Tm₂AgIn [#123] by PBEsol, quasi-harmonic to first order => DFT-PBEsol average linear TEC in the range 300–1000 K 13.4 ppm/K, αL (directional mean, 300 K, PBEsol) 13.2 ppm/K, GGA-PBEsol mean Grüneisen coefficient at 300 K 1.63, PBEsol thermal pressure coefficient at 300 K 2.92 MPa/K
GdIr4B4 [P42/n] by PBEsol, quasi-harmonic to first order => DFT-PBEsol average linear TEC in the range 300–1000 K 6.4 ppm/K, αL (directional mean, 300 K, PBEsol) 5.5 ppm/K, GGA-PBEsol mean Grüneisen coefficient at 300 K 1.54, PBEsol thermal pressure coefficient at 300 K 4.05 MPa/K
ScB₂C₂ [#55] by PBEsol, quasi-harmonic to first order => DFT-PBEsol average linear TEC in the range 300–1000 K 7.3 ppm/K, αL (directional mean, 300 K, PBEsol) 5.4 ppm/K, GGA-PBEsol mean Grüneisen coefficient at 300 K 1.11, PBEsol thermal pressure coefficient at 300 K 2.73 MPa/K
LaOs₄As₁₂ [#204] by PBEsol, quasi-harmonic to first order => DFT-PBEsol average linear TEC in the range 300–1000 K 8.2 ppm/K, αL (directional mean, 300 K, PBEsol) 7.7 ppm/K, GGA-PBEsol mean Grüneisen coefficient at 300 K 1.55, PBEsol thermal pressure coefficient at 300 K 3.30 MPa/K
BaSi6 [Cmcm] by PBEsol, quasi-harmonic to first order => DFT-PBEsol average linear TEC in the range 300–1000 K 11.1 ppm/K, αL (directional mean, 300 K, PBEsol) 9.9 ppm/K, GGA-PBEsol mean Grüneisen coefficient at 300 K 1.22, PBEsol thermal pressure coefficient at 300 K 2.28 MPa/K
TbAl₄ [#74] by PBEsol, quasi-harmonic to first order => DFT-PBEsol average linear TEC in the range 300–1000 K 14.8 ppm/K, αL (directional mean, 300 K, PBEsol) 13.8 ppm/K, GGA-PBEsol mean Grüneisen coefficient at 300 K 1.60, PBEsol thermal pressure coefficient at 300 K 3.25 MPa/K
SrEuTi2O5 [P4/mmm] by PBEsol, quasi-harmonic to first order => DFT-PBEsol average linear TEC in the range 300–1000 K 13.1 ppm/K, αL (directional mean, 300 K, PBEsol) 11.5 ppm/K, GGA-PBEsol mean Grüneisen coefficient at 300 K 1.75
PrAgAs₂ [#62] by PBEsol, quasi-harmonic to first order => DFT-PBEsol average linear TEC in the range 300–1000 K 12.3 ppm/K, αL (directional mean, 300 K, PBEsol) 12.1 ppm/K, GGA-PBEsol mean Grüneisen coefficient at 300 K 1.59, PBEsol thermal pressure coefficient at 300 K 3.00 MPa/K
BaNi₂Ge₂ [#62] by PBEsol, quasi-harmonic to first order => DFT-PBEsol average linear TEC in the range 300–1000 K 12.4 ppm/K, αL (directional mean, 300 K, PBEsol) 12.0 ppm/K, GGA-PBEsol mean Grüneisen coefficient at 300 K 1.07, PBEsol thermal pressure coefficient at 300 K 2.13 MPa/K
Y2Au [Pnma] by PBEsol, quasi-harmonic to first order => DFT-PBEsol average linear TEC in the range 300–1000 K 10.5 ppm/K, αL (directional mean, 300 K, PBEsol) 10.3 ppm/K, GGA-PBEsol mean Grüneisen coefficient at 300 K 1.28, PBEsol thermal pressure coefficient at 300 K 2.08 MPa/K
La₃Th₅P₈ [#166] by PBEsol, quasi-harmonic to first order => DFT-PBEsol average linear TEC in the range 300–1000 K 7.7 ppm/K, αL (directional mean, 300 K, PBEsol) 7.2 ppm/K, GGA-PBEsol mean Grüneisen coefficient at 300 K 1.43, PBEsol thermal pressure coefficient at 300 K 2.22 MPa/K
rock-salt ScBi [Fm-3m] by PBEsol, quasi-harmonic to first order => DFT-PBEsol average linear TEC in the range 300–1000 K 12.3 ppm/K, αL (directional mean, 300 K, PBEsol) 11.9 ppm/K, GGA-PBEsol mean Grüneisen coefficient at 300 K 1.49
Zr₅Sb₃As [#193] by PBEsol, quasi-harmonic to first order => DFT-PBEsol average linear TEC in the range 300–1000 K 10.9 ppm/K, αL (directional mean, 300 K, PBEsol) 10.4 ppm/K, GGA-PBEsol mean Grüneisen coefficient at 300 K 1.95, PBEsol thermal pressure coefficient at 300 K 3.78 MPa/K
Zr₃As₂ [#62] by PBEsol, quasi-harmonic to first order => DFT-PBEsol average linear TEC in the range 300–1000 K 8.0 ppm/K, αL (directional mean, 300 K, PBEsol) 7.6 ppm/K, GGA-PBEsol mean Grüneisen coefficient at 300 K 1.53, PBEsol thermal pressure coefficient at 300 K 3.07 MPa/K
filled skutterudite LaOs₄Sb₁₂ by PBEsol, quasi-harmonic to first order => DFT-PBEsol average linear TEC in the range 300–1000 K 8.5 ppm/K, αL (directional mean, 300 K, PBEsol) 8.2 ppm/K, GGA-PBEsol mean Grüneisen coefficient at 300 K 1.61, PBEsol thermal pressure coefficient at 300 K 2.72 MPa/K
Pt3Ga7 [Im-3m] by PBEsol, quasi-harmonic to first order => DFT-PBEsol average linear TEC in the range 300–1000 K 11.1 ppm/K, αL (directional mean, 300 K, PBEsol) 10.7 ppm/K, GGA-PBEsol mean Grüneisen coefficient at 300 K 1.71, PBEsol thermal pressure coefficient at 300 K 4.06 MPa/K
NdScNiAs₂ [#186] by PBEsol, quasi-harmonic to first order => DFT-PBEsol average linear TEC in the range 300–1000 K 10.9 ppm/K, αL (directional mean, 300 K, PBEsol) 10.4 ppm/K, GGA-PBEsol mean Grüneisen coefficient at 300 K 1.62, PBEsol thermal pressure coefficient at 300 K 3.27 MPa/K
Zr5Pb3As [P63/mcm] by PBEsol, quasi-harmonic to first order => DFT-PBEsol average linear TEC in the range 300–1000 K 10.3 ppm/K, αL (directional mean, 300 K, PBEsol) 9.9 ppm/K, GGA-PBEsol mean Grüneisen coefficient at 300 K 1.76, PBEsol thermal pressure coefficient at 300 K 3.27 MPa/K
LaB₂C₄ [#15] by PBEsol, quasi-harmonic to first order => DFT-PBEsol average linear TEC in the range 300–1000 K 4.1 ppm/K, GGA-PBEsol mean Grüneisen coefficient at 300 K 0.72, PBEsol thermal pressure coefficient at 300 K 1.22 MPa/K
Zr₅Pb₃Ge [#193] by PBEsol, quasi-harmonic to first order => DFT-PBEsol average linear TEC in the range 300–1000 K 10.2 ppm/K, αL (directional mean, 300 K, PBEsol) 9.8 ppm/K, GGA-PBEsol mean Grüneisen coefficient at 300 K 1.73, PBEsol thermal pressure coefficient at 300 K 3.24 MPa/K
Th3P4-type La₃Te₄ by PBEsol, quasi-harmonic to first order => DFT-PBEsol average linear TEC in the range 300–1000 K 15.7 ppm/K, αL (directional mean, 300 K, PBEsol) 15.2 ppm/K, GGA-PBEsol mean Grüneisen coefficient at 300 K 1.96, PBEsol thermal pressure coefficient at 300 K 2.63 MPa/K [expt.: Grüneisen parameter = 1.76 (295 K, experimental thermodynamic value from Delaire et al. 2009)]